DFT results

At the r2SCAN+U level, rhombohedral ScCrF<sub>6</sub> [#155] shows a bulk modulus K of 24 GPa.
According to the learned potential PET-OMATPES, at its own relaxed structure and not DFT's, CaBiFeO4 [P4/nmm] has a MLIP-relaxed volume of 12.76 Å³ per atom, a formation energy E<sub>f</sub> from a purely MLIP-based relaxation of -1.873 eV per atom and a MLIP hull distance at the MLIP-optimized geometry of 97 meV per atom.
At the HSE06 level, defect chalcopyrite CdAl2Te4 [I-4] shows a calculated energy gap of 2.5 eV.
According to r2SCAN, orthorhombic PuCuSn [#62] has a ρ of 10.63 g/cc, an E<sub>compound</sub> − E<sub>competing</sub> phases of -26 meV per atom, a cohesive energy of the solid of 3.89 eV per atom and a DOS at E<sub>F</sub> of 0.48 per eV per atom.
At the PBE level, hexagonal EuNi<sub>4</sub>B [#191] shows a ρ of 8.56 g/cc, an E<sub>compound</sub> − E<sub>competing</sub> phases of -22 meV per atom, a cohesive energy of the solid of 4.87 eV per atom and a DOS at E<sub>F</sub> of 1.16 per eV per atom.
According to r2SCAN, tetragonal ordered Ta<sub>0.5</sub>Nb<sub>0.5</sub>Ni<sub>2</sub> [#123] has an enthalpy of formation of -0.3 eV per atom.
At the the RPA on the volume (on PBEsol's orbitals) level, hexagonal Be<sub>3</sub>NbN<sub>3</sub> [#187] shows an equilibrium volume V<sub>0</sub> within the random phase approximation (RPA) of 7.93 Å³ per atom.
At the r2SCAN+rVV10 level, trigonal BaV<sub>3</sub>S<sub>6</sub>Cl<sub>2</sub> [#150] shows an enthalpy of formation of -1.5 eV per atom.
According to r2SCAN, rhombohedral Cs<sub>3</sub>FeS<sub>3</sub> [#160] has a mean atomic volume of 37 Å³ per atom.
According to HSEsol, tetragonal AgBS<sub>2</sub> [#115] has a calculated energy gap of 2.0 eV.
At the PBE level, vacancy-ordered double perovskite Cs<sub>2</sub>HfCl<sub>6</sub> shows a mean atomic volume of 35 Å³ per atom.
At the r2SCAN+rVV10 level, CsCl-type CuBe shows a mean atomic volume of 9 Å³ per atom. In experiments on CuBe (Pm-3m), the volume is 9.82 Å³/atom (diffraction).
At the r2SCAN+U level, alpha-MnMoO<sub>4</sub> [#12] shows a ρ of 4.14 g/cc and an E<sub>compound</sub> − E<sub>competing</sub> phases of 17 meV per atom. As measured, it has a density of 4.05 g/cm³ (α, 297 K, pycnometry).
According to r2SCAN+rVV10, monoclinic K<sub>2</sub>TlBiCl<sub>6</sub> [#7] has a total magnetic moment per atom of 0.0 μB per atom.
According to PBEsol+DMFT at 600 K, paramagnetic, CaNiV2O5 [C2221] (double counting: following, kelvin: 600) has a PM-phase electronic gap within DMFT of 0.7 eV, a largest persistent on-site moment along one axis in the paramagnetic DMFT solution of 1.9 μB and a largest single-axis instantaneous local moment from dynamical mean-field theory of 2.16 μB.
According to HSE06, monoclinic Ca<sub>3</sub>B<sub>2</sub>O<sub>4</sub>F<sub>4</sub> [#5] has a calculated energy gap of 7.3 eV.
According to r2SCAN, tetragonal TiFeAs [#129] has a mean atomic volume of 14 Å³ per atom.
At the PBE level, cubic NpSb [#225] shows a mean atomic volume of 31 Å³ per atom. As measured, NpSb (Fm-3m) has a volume of 30.58 Å³/atom (diffraction).
At the HSE06 level, monoclinic ordered Cs<sub>1.25</sub>Rb<sub>0.75</sub>Pt [#6] shows a calculated smallest direct band-gap energy E<sub>g</sub>,dir of 2.44 eV.
According to HSE06, LiTlBe2S4 [I-4] has a calculated smallest direct band-gap energy E<sub>g</sub>,dir of 2.47 eV.
At the r2SCAN level, monoclinic Ir<sub>2</sub>P<sub>2</sub>SeS [#4] shows an O<sub>2</sub> uptake by weight in the first reaction step of 7.2 %.
According to r2SCAN, orthorhombic EuAu [#62] has a total magnetic moment per atom of 3.6 μB per atom.
According to r2SCAN, cubic Rb<sub>2</sub>LiScCl<sub>6</sub> [#225] has a mean atomic volume of 26 Å³ per atom.
According to PBE, NbSb [P63/mmc] has a mean atomic volume of 21 Å³ per atom.
According to r2SCAN, Na3Mn4Sb4 [P4mm] has a ρ of 4.45 g/cc, an E<sub>compound</sub> − E<sub>competing</sub> phases of 64 meV per atom, a cohesive energy of the solid of 2.79 eV per atom and a DOS at E<sub>F</sub> of 0.35 per eV per atom.
According to r2SCAN, hexagonal ScZrAsTe [#186] has an enthalpy of formation of -1.4 eV per atom.
At the r2SCAN+U level, cubic LiCoFe<sub>4</sub>O<sub>8</sub> [#216] shows an enthalpy of formation of -1.6 eV per atom.
According to r2SCAN, triclinic CuScW<sub>2</sub>O<sub>8</sub> [#2] has a total magnetic moment per atom of 0.0 μB per atom.
At the r2SCAN level, CrMnAs [P4/nmm] shows an enthalpy of formation of -0.3 eV per atom.
According to r2SCAN+U, monoclinic CoVO<sub>3</sub> [#9] has a calculated energy gap of 0.5 eV.
At the G0W0@r2SCAN level, hexagonal K<sub>3</sub>P [#194] (gap: G0W0, wavelength: 589, thickness: 500) shows a calculated G0W0 band gap used for the scissor correction of the spectrum of 1.10 eV.
According to r2SCAN+rVV10, tetragonal Ba<sub>4</sub>As<sub>2</sub>O [#107] has a ρ of 5.22 g/cc, an E<sub>compound</sub> − E<sub>competing</sub> phases of -30 meV per atom and a cohesive energy of the solid of 4.36 eV per atom.